DFT results

crystal & symmetry & theory & remark & net magnetic moment [μB per atom] & expt. \\
\hline
Na5AgP6O18 & P1 & r2SCAN+rVV10 & - & 0.0 & - \\
monoclinic CrVO2(OH)2 & C2/m, #12 & r2SCAN+U+rVV10 & - & 0.0 & - \\
tetragonal LiFeP & P4/nmm, #129 & r2SCAN & - & 0.0 & - \\
Cs2SnSbF & R3m & r2SCAN+rVV10 & - & 0.0 & - \\
V3N & R-3c & r2SCAN & - & 0.0 & - \\
trigonal Zr3SeS5 & P31m, #157 & r2SCAN+rVV10 & - & 0.0 & - \\
rock-salt radium selenide & Fm-3m, #225 & r2SCAN & - & 0.0 & - \\
orthorhombic Pt2GaAl2Ge & Pnma, #62 & r2SCAN & - & 0.0 & - \\
NaSiAsS & Amm2 & r2SCAN+rVV10 & - & 0.0 & - \\
tetragonal LiBa2UO4N & P4/mmm, #123 & r2SCAN & - & 0.0 & - \\
trigonal ZnSb2O6 (zinc antimonate) & P-31m, #162 & r2SCAN & - & 0.0 & - \\
tetragonal LaAcO2Te & I4mm, #107 & r2SCAN+rVV10 & - & 0.0 & - \\
orthorhombic CsBa2I5 & Cmcm, #63 & HSE06 & - & 0.0 & - \\
trigonal LiInS2 (lithium thioindate) & P3m1, #156 & r2SCAN & - & 0.0 & - \\
Cu3ScIn2O6 & P63/mcm & r2SCAN+U & - & 0.0 & - \\
tetragonal TiV3O & P4mm, #99 & r2SCAN & - & 0.0 & - \\
monoclinic YCu2ScTe4 & P2/m, #10 & r2SCAN+rVV10 & - & 0.0 & - \\
orthorhombic VWFeCoSi2 & Pmc2_1, #26 & PBEsol & - & 0.0 & - \\
monoclinic LiCaCuSiS4 & Pc, #7 & r2SCAN & - & 0.0 & - \\
orthorhombic gadolinium nickelate & - & r2SCAN+U & the magnetic order is undecided & 1.6 & saturation moment per atom 1.5 μB (powder, in a saturating field, 2 K, magnetization to 14 T) \\
orthorhombic ZrHI3 & Ima2, #46 & rev-vdW-DF2 & - & 0.0 & - \\
monoclinic ZnGaAlSiN4 & Pc, #7 & r2SCAN+rVV10 & - & 0.0 & - \\
cubic KCuZn12 & Fm-3c, #226 & r2SCAN & - & 0.0 & - \\
hexagonal BaPtBi & P-6m2, #187 & r2SCAN+rVV10 & - & 0.0 & - \\